Measurements on Sr8Ga7 (P213) find a volume of 32.43 Å³/atom (diffraction). When Sr8Ga7 (space group P213, #198) is calculated with DFT-r2SCAN, the volume is 32.1 Å³/atom.

When DyCo3Ga2 (space group P6/mmm) is calculated with DFT-r2SCAN, the electrons per atom (filled shells, Dy 5d) is 2.2, the band centre from the Fermi level (filled shells, Dy 5d) is -2.80 eV, the electrons per atom (filled shells, Co 3d) is 7.8, the band centre from the Fermi level (filled shells, Co 3d) is -2.36 eV, the electrons per atom (filled shells, Ga 4s) is 1.1 and the band centre from the Fermi level (filled shells, Ga 4s) is -7.35 eV.

When PdZnAl3 (space group Cmce, #64) is calculated with DFT-r2SCAN, the mean Bader charge (Pd) is -3.33 e, the mean Bader charge (Zn) is -0.19 e and the mean Bader charge (Al) is 1.17 e.

When AuSnSb2 (space group Cmmm, #65) is calculated with r²SCAN+rVV10, the width of hyperbolic range is 0.00 eV and the mean interband ε2 from 800 to 2500 nm is 67.

We ran DFT-r2SCAN on Ni2Pt8Cu (space group C2/m, #12) and found that its states at the Fermi level is 0.85 per eV per atom.

When titanium tin carbide MAX phase is calculated with DFT-r2SCAN, the reflectance (450 nm) is 48 %, the reflectance (550 nm) is 48 %, the reflectance (633 nm) is 46 % and the reflectance (650 nm) is 47 %.

When Tutton salt Cs2Mn(SeO4)2·6H2O is calculated with r²SCAN+U, the other spins edge below the valence band top is 1.67 eV and the other spins edge above the conduction band bottom is 0.06 eV.

We ran r²SCAN+rVV10 on SnCl4·2H2O (space group Pbcn, #60) and found that its electron mass (along c) is 0.54 m_e, its electron mass (along a) is 0.67 m_e and its electron mass (along b) is 1.0 m_e.

When SrPdAl3 (space group I4mm, #107) is calculated with DFT-r2SCAN, the field gradient Vzz (Sr) is 3.67 ×10²¹ V/m², the field gradient's asymmetry (Sr) is 0.00, the quadrupole coupling size (Sr) is 27.0 MHz, the highest NQR line (Sr) is 4.51 MHz, the field gradient Vzz (Pd) is -1.36 ×10²¹ V/m² and the field gradient's asymmetry (Pd) is 0.00.

When CaLa5Sb6 (space group C2/m) is calculated with r²SCAN+rVV10, the resistivity times mean free path along worst axis is 42.7 ×10⁻¹⁶ Ω m².

We ran DFT-r2SCAN on Pd3Bi2Te2 (space group C2/m, #12) and found that its theoretical band gap is 0.00 eV.

When SrGa (space group Cmcm, #63) is calculated with DFT-r2SCAN, the interband ε2 (3 eV) is 7.0 and the interband ε2 (5 eV) is 5.4.

We ran r²SCAN+rVV10 on LiCaI3 (space group P21/m, #11) and found that its shear modulus is 5.5 GPa, its Young's modulus is 14.4 GPa, its Poisson ratio is 0.30, its density is 3.84 g/cm³, its hydrostatic bulk modulus is 10.2 GPa and its universal anisotropy index is 3.6.

We ran DFT-HSE06 on La2MgVO6 (space group R-3) and found that its sizes of the largest moments within atomic spheres (V) is 0.78 μB.

When Eu8(CN)(CN2)3I9 (space group P3m1, #156) is calculated with r²SCAN+rVV10, the electron density of states mass is 2.0 m_e, the effective density of conduction states at 300 K is 6.9e+19 per cm³, the distance to the next conduction band of its spin is 0.00 eV, the distance to the conduction bottom of the other spin is 0.32 eV, the hole density of states mass is 31 m_e and the effective density of valence states at 300 K is 4.2e+21 per cm³.

We ran DFT-r2SCAN on MgScSe2 (space group R-3m, #166) and found that its electrons per atom (filled shells, Sc 3d) is 1.9, its band centre from the Fermi level (filled shells, Sc 3d) is -3.08 eV, its electrons per atom (filled shells, Se 4p) is 5.1 and its band centre from the Fermi level (filled shells, Se 4p) is -5.12 eV.